First-principles data

Calculations on YCo2In5 (Immm) with r²SCAN yield a largest local spin moment inside an integration sphere of 1.35 μ_B. With HSE, we obtain for TlAuK2O (#11) a calculated smallest valence-to-conduction band separation at the same k-point of 1.01 eV, a calculated E_gap with SO coupling of 0.32 eV and a calculated lowest direct energy gap with spin–orbit effects of 0.97 eV. Calculations on Mo3PtB3 (Cmcm) with r²SCAN yield a real part ε_1 of the complex permittivity for 633 nm light of 2.0 and an imaginary relative permittivity (2nk) at 633 nm of 32. Calculations on C6H14Ge3N2O6 (P21212) with r2SCAN+rVV10 shifted to the HSE06 gap yield a refractive index n along [100] at λ = 589 nm of 1.64, a n_b(589 nm) of 1.65 and a n_c(589 nm) of 1.66. With r²SCAN, we obtain for Ga7ZnCa2 (#115) a real part ε_1 of the complex permittivity for 633 nm light of 10 and an imaginary relative permittivity (2nk) at 633 nm of 33. Calculations on CoMg2Sc3 (#65) with r²SCAN yield a plasma energy ħω_p of 2.85 eV, an RMS Fermi velocity of 2.55 ×10⁵ m/s, a ρλ of 17.1 ×10⁻¹⁶ Ω m², a lowest free-carrier plasma energy of 2.61 eV, a maximum Drude plasma frequency of 3.26 eV and a resistivity–mean free path product along the best axis of 13.1 ×10⁻¹⁶ Ω m². With r²SCAN, we obtain for LaIrGeSi (Cmcm) an elastic tensor component C11 of 176 GPa, an elastic tensor component C12 of 76.9 GPa, an elastic tensor component C13 of 79.6 GPa, an elastic tensor component C22 of 214 GPa, an elastic tensor component C23 of 98.6 GPa and an elastic tensor component C33 of 189 GPa. Experiment gives NbO2 (I41/a) a C11 of 433 GPa (295 K, ultrasonic velocities), a C12 of 93 GPa (single crystal, 293 K), a C13 of 171 GPa (low-temperature phase (distorted rutile), at low temperature), a C33 of 388 GPa (low-temperature phase (distorted rutile), single crystal, low temperature), a C44 of 94 GPa (single crystal, 293 K) and a C66 of 57 GPa (low-temperature phase (distorted rutile), single crystal, low temperature). Calculations on α-NbO2 with r²SCAN yield an elastic tensor component C11 of 395 GPa, an elastic tensor component C12 of 125 GPa, an elastic tensor component C13 of 175 GPa, an elastic tensor component C33 of 391 GPa, an elastic tensor component C44 of 91.6 GPa and an elastic tensor component C66 of 55.8 GPa. With r2SCAN+U+rVV10, we obtain for CuTlKBr4 (#2) a mean atomic volume of 31 Å^3/atom. Calculations on Al2Ga2MgCa (#164) with r²SCAN yield a reflectance (λ = 450 nm) of 69 %, a reflectance (λ = 550 nm) of 62 %, a reflectance (λ = 633 nm) of 63 % and a reflectance (λ = 650 nm) of 63 %. Calculations on GaPd8Sb2 (#71) with r²SCAN yield an interband ε_2 at 3 eV of 9.2 and an interband ε_2 at 5 eV of 6.4. With r2SCAN+U, we obtain for Li6CoO4 (P42/nmc) a band gap pressure coefficient of -7.0 meV/GPa, a calculated change in band gap per unit volumetric strain of 0.66 eV, a calculated direct-gap volume deformation potential a_V of 0.66 eV, a logarithmic volume derivative of the magnetic moment of 0.03 and a hydrostatic bulk modulus of 94.4 GPa. Calculations on VYCa2O6 (#14) with r²SCAN yield an average volume of calcium atoms by Bader partitioning of 11.7 Å^3, an average volume of yttrium atoms by Bader partitioning of 11.9 Å^3, an average volume of vanadium atoms by Bader partitioning of 6.2 Å^3 and an average volume of oxygen atoms by Bader partitioning of 13.5 Å^3. Calculations on Sc3Pt2In3 (P-62m) with r²SCAN yield an elastic tensor component C11 of 174 GPa, an elastic tensor component C12 of 81.5 GPa, an elastic tensor component C13 of 75.4 GPa, an elastic tensor component C33 of 125 GPa and an elastic tensor component C44 of 57.0 GPa. With r²SCAN, we obtain for PdFeY2C (#123) a ħω_p (intraband, unscreened) of 3.40 eV, a minimum principal-axis bare plasma energy ħω_p,min of 3.11 eV, a position of the lowest plasmon resonance of 7.33 eV, a solar absorptance α_s (opaque) of 49 %, a T_vis of a 10 nm film of 31 % and a spectral width of the hyperbolic regime of 0.00 eV. Calculations on AlIr2Co2Hf2Mg (#115) with r²SCAN yield an average net Bader charge per Mg atom of 1.60 e, an average net Bader charge per Hf atom of 1.64 e, an average net Bader charge per Co atom of -0.69 e, an average net Bader charge per Ir atom of -2.65 e and an average net Bader charge per Al atom of 1.81 e.